First-principles data

| crystal | space group | theory | result | observed |
|---|---|---|---|---|
| EuPaI6 | C2/c | r2SCAN+rVV10 | total magnetic moment per atom 1.00 μ_B/atom | - |
| Hf2Mn3Ge | R-3m | r2SCAN | μ0M 0.20 T; spin polarisation at the Fermi level -18 % | - |
| hexagonal Na9Sn4 | P6_3/mmc | r2SCAN | mean atomic volume 27.9 A^3/atom | Na9Sn4 (Cmcm): volume 28.99 Å³/atom (diffraction) |
| monoclinic ZnGa5Al4 | C2/m | r2SCAN | formation energy per atom 0.11 eV/atom | - |
| Zr2Ni2Si3 | Cmcm | r2SCAN | per-atom electron population of the occupied Zr(4d) states 3.3; mean energy of the filled zirconium 4d states measured from the Fermi level -3.03 eV; per-atom electron population of the occupied Ni(3d) states 8.9; mean energy of the filled nickel 3d states measured from the Fermi level -2.53 eV; per-atom electron population of the occupied Si(3p) states 3.0; mean energy of the filled silicon 3p states measured from the Fermi level -4.25 eV | - |
| tetragonal La2Pd3CuAs4 | P-4m2 | r2SCAN | spectral position of the reflectivity minimum 700 nm; dip reflectivity R_dip 41 % | - |
| monoclinic K5SnBi3 | P2_1/c | r2SCAN+rVV10 | mean atomic volume 39.7 A^3/atom | volume 40.47 Å³/atom (diffraction) |
| orthorhombic CoNi6Pt5 | Immm | r2SCAN | magnitude of the Co spin magnetic moment with spin-orbit coupling 2.14 μ_B; magnitude of the Ni spin magnetic moment with spin-orbit coupling 0.91 μ_B; magnitude of the Pt spin magnetic moment with spin-orbit coupling 0.35 μ_B; net spin magnetic moment including spin–orbit interaction 8.80 μB per formula unit | - |